Calculated properties

## Pt₂CuSn (Pmmn)
r²SCAN results
NN Pt–Cu separation: 2.73 Å
NN Pt–Sn separation: 2.75 Å

## A-site-ordered perovskite YCu₃Mn₄O₁₂ (Im3̄)
r2SCAN+U results
unscreened intraband plasma energy: 2.06 eV
total solar absorptance of an opaque surface: 75 %
daylight transmittance of a 10 nm film: 67 %
mean interband ε″ (800–2500 nm): 1.9

## Pb2HgO2(SO4) (P-1)
r2SCAN+rVV10 results
energy above the convex hull: 0.0 meV/atom
E_coh per atom: 4.06 eV/atom
density: 7.71 g/cm³
formation energy with SOC: -1.288 eV/atom

## CrNi9Zn2 (P4/mmm)
r²SCAN results
logarithmic volume derivative of the magnetic moment: 1.69
bulk modulus: 193 GPa

## Mg4Pd2Au3 (C2/m)
r²SCAN results
mean interband ε″ (800–2500 nm): 39

## PbPt₂O₄ (P1̄)
r²SCAN results
average volume per atom: 13.3 Å³ per atom

## Pd7InSb2As2 (I4/mmm)
r²SCAN results
volume-normalised absorption cross-section of a small spherical particle in water over 400–700 nm: 17 μm²/μm³
volume-normalised absorption cross-section of a small spherical particle in water over 700–1350 nm: 3.0 μm²/μm³

## CaGa₂SnO₆ (R3̄)
r²SCAN results
electron eff. mass (ab plane): 0.33 m_0
effective electron mass in the c direction: 0.49 m_0

## Sc₃RhCu₂ (P3̄m1)
r²SCAN results
wavelength of the dip in reflectivity: 470 nm
reflectance at the local minimum of the reflection spectrum: 31 %

## HoBe₁₃ (Fm3̄c)
r²SCAN results
partial DOS of Ho 5d states at EF per eV and Ho atom: 0.56

## ZrPd14Ag (P4/mmm)
r²SCAN results
CIELAB lightness L*: 83
a*: 3
b* (CIELAB color): 3
CIE 1976 a,b chroma: 4

## Ti₂Rh₃Al (P3̄m1)
r²SCAN results
interband contribution to ε2 at 3 eV: 18
interband contribution to ε2 at 5 eV: 11

## Sr₃AlP₃ (Pnma)
r2SCAN+rVV10 results
formation energy per atom: -1.25 eV/atom

## TiMnSb (Pnma), 121Sb Mössbauer spectrum
r²SCAN results
isomer shift at Sb nuclei (InSb standard): 2.32 mm/s
Sb quadrupole coupling constant: -2.93 mm/s
Vzz at the Sb nucleus: 6.68 ×10²¹ V/m²
(Vxx − Vyy)/Vzz at the Sb site: 0.27

## La₂HfZrPt₂ (Ibam)
r²SCAN results
Vzz at the La nucleus: -1.75 ×10²¹ V/m²
(Vxx − Vyy)/Vzz at the La site: 0.08
modulus of the lanthanum nuclear quadrupole coupling e²Qq/h: 8.70 MHz
highest La NQR frequency: 1.86 MHz
Vzz at the Hf nucleus: 11.4 ×10²¹ V/m²
(Vxx − Vyy)/Vzz at the Hf site: 0.08

## K4TlY3O8 (R-3m)
r²SCAN results
⟨q_Bader⟩(K): 0.81 e
⟨q_Bader⟩(Tl): 1.45 e
⟨q_Bader⟩(Y): 2.18 e
⟨q_Bader⟩(O): -1.40 e

## Sm (Fm3̄m)
r²SCAN results
Sm 5d orbital occupancy per atom: 2.2
mean energy of the filled samarium 5d states measured from the Fermi level: -0.92 eV

## CaBPO₅ (P3₁21)
r2SCAN shifted to the HSE06 gap results
refractive index in the long-wavelength limit: 1.65
optical dielectric constant: 2.73
real part of the complex refractive index at 589 nm: 1.66
long-wavelength refractive-index anisotropy: 0.012
refractive-index anisotropy at 589 nm: 0.012
V-number: 85

## LaBe₁₃ (Fm3̄c)
r²SCAN results
Vzz at the La nucleus: 0.00 ×10²¹ V/m²

## Sc₃Rh₂Ga₄ (C2/m)
r²SCAN results
R at λ = 450 nm: 46 %
R at λ = 550 nm: 50 %
R at λ = 633 nm: 53 %
R at λ = 650 nm: 53 %

## Fr₂PuO₅ (P4/mmm)
r2SCAN+U results
largest spin magnetic moment in an atom-centered sphere: 1.07 μB

## MgHgO₂ (R3̄m)
r²SCAN results
bulk modulus B0: 107 GPa

## Mg₄Ir₂AlSi (P6̄m2)
r²SCAN results
formation energy per atom: -0.59 eV/atom

## Li₄Pd₃ (I4/mmm)
r²SCAN results
interband contribution to ε2 at 3 eV: 7.6
interband contribution to ε2 at 5 eV: 3.2

## Rh₂ZnSi (Fm3̄m)
r²SCAN results
partial DOS of Rh 4d states at EF per eV and Rh atom: 0.42
partial DOS of Zn 3d states at EF per eV and Zn atom: 0.006
partial DOS of Si 3p states at EF per eV and Si atom: 0.26

## TlGa₃I₈ (C2/m)
r2SCAN+rVV10 results
Bader volume averaged over Tl sites: 35.9 Å^3
Bader volume averaged over Ga sites: 18.8 Å^3
Bader volume averaged over I sites: 49.6 Å^3

## Sn3(PO4)F3 (R3)
HSE results
theoretical minimum direct band gap: 4.92 eV
theoretical energy gap including spin-orbit interaction: 4.86 eV
theoretical direct band gap with SOC: 4.87 eV
expt.: optical gap = 4.31 eV (at room temperature, by diffuse reflectance, on a powder), band gap = 4.31 eV (powder, 295 K, diffuse reflectance)

## Rh₄Ir₅ (I4/mmm)
r²SCAN results
partial DOS of Rh 4d states at EF per eV and Rh atom: 0.84
partial DOS of Ir 5d states at EF per eV and Ir atom: 0.94

## Bi₃TiO₇ (C222₁)
r²SCAN results
Vzz at the Ti nucleus: -1.75 ×10²¹ V/m²
(Vxx − Vyy)/Vzz at the Ti site: 0.30
modulus of the titanium nuclear quadrupole coupling e²Qq/h: 10.4 MHz
highest Ti NQR frequency: 2.21 MHz

## Sr₂PdCu₃Sb₄ (P4̄m2)
r²SCAN results
partial DOS of Sr 4d states at EF per eV and Sr atom: 0.24
partial DOS of Pd 4d states at EF per eV and Pd atom: 0.39
partial DOS of Cu 3d states at EF per eV and Cu atom: 0.13
partial DOS of Sb 5s states at EF per eV and Sb atom: 0.034
partial DOS of Sb 5p states at EF per eV and Sb atom: 0.49

## Sr₄Pd₂Bi₅ (P2/m)
r2SCAN+rVV10 results
real permittivity ε′ at 633 nm: -0.11
imaginary dielectric function ε2(633 nm): 11

## VFe₁₁Si₄ (R3̄m)
r²SCAN results
⟨q_Bader⟩(V): 1.01 e
⟨q_Bader⟩(Fe): -0.04 e
⟨q_Bader⟩(Si): -0.16 e